Crystal & Symmetry & Functional & Mean atomic volume [Å³ per atom] & measured \\
\hline
Ag$_{2}$SiP$_{2}$ & I-42d, tetragonal & DFT-r2SCAN & 18.8 & - \\
PdAl & P2$_{1}$3, cubic & DFT (LDA) & 13.9 & - \\
TbH$_{2}$Br & R-3m, rhombohedral & rev-vdW-DF2 & 15.7 & - \\
CoAs & Pnma & DFT-r2SCAN & 13.2 & volume 13.52 Å³/atom (diffraction) \\